At the PBEsol level, In2Ga2PSb3 (P3m1) shows a cell volume per atom of 29.2 Å^3/atom.
According to r²SCAN, Zr4NbGa3 (I4/mcm) has a cell volume per atom of 19.2 Å^3/atom.
At the r²SCAN level, Mn2SeSO8 (Amm2) shows a cell volume per atom of 12.6 Å^3/atom.
According to r²SCAN, TiNb4 (C2/m, No. 12) has a cell volume per atom of 17.8 Å^3/atom.
According to MACE-MPA-0 (machine-learned potential), PdAuCuSn2 (P3m1) has a cell volume per atom of 19.4 Å^3/atom.
At the PET-MAD-S 1.6+D3(BJ) (machine-learned potential) level, HfS3 (P21/m) shows a cell volume per atom of 20.3 Å^3/atom.
At the PET-OMat-S+D3(BJ) (machine-learned potential) level, ordered WS1.5Se0.5 (Cm, No. 8) shows a cell volume per atom of 18.2 Å^3/atom.
According to MACE-MPA-0 (machine-learned potential), Pb8Sn2Se3S3Te4 (Amm2, No. 38) has a cell volume per atom of 31.1 Å^3/atom.
In experiments on MnNi3 (Pm-3m), the volume is 11.60 Å³/atom (diffraction). At the MEAM (force field) level, MnNi3 (I4/mmm) (remark: not the ground state) shows a cell volume per atom of 11.3 Å^3/atom.
At the PBEsol level, HfZr3SiC2 (Cmcm, No. 63) shows a cell volume per atom of 15.6 Å^3/atom.
When Ca3Ag2Al7 (R-3m) is measured, the volume is 20.31 Å³/atom (diffraction). At the r²SCAN level, Ca3Ag2Al7 (R-3m, No. 166) shows a cell volume per atom of 20.2 Å^3/atom.
At the MACE-MPA-0 (machine-learned potential) level, BaTiN2 (P4/nmm, No. 129) shows a cell volume per atom of 16.4 Å^3/atom.
According to r²SCAN, Cu2Fe2Co2SnGe3 (Pmm2, No. 25) (remark: doubtful) has a cell volume per atom of 13.6 Å^3/atom.
At the LDA level, Rb3NbSe2Te2 (Fmm2, No. 42) shows a cell volume per atom of 36.0 Å^3/atom.
At the HSE06 level, ordered BaS0.8Te0.2 (I4/m, No. 87) shows a cell volume per atom of 35.0 Å^3/atom.
According to PBEsol, ordered GaSb0.5As0.5 (Cmmm, No. 65) has a cell volume per atom of 27.2 Å^3/atom.